DFT results

Experimentally, unstrained SnTiO3 (R-3) has a band gap of 1.82 eV (powder, diffuse reflectance). At the DSH level, tin titanium oxide (SnTiO<sub>3</sub>) (space group #11) (biaxially strained by +1.2% in the (010) plane) shows a computed band gap E<sub>g</sub> of 3.78 eV.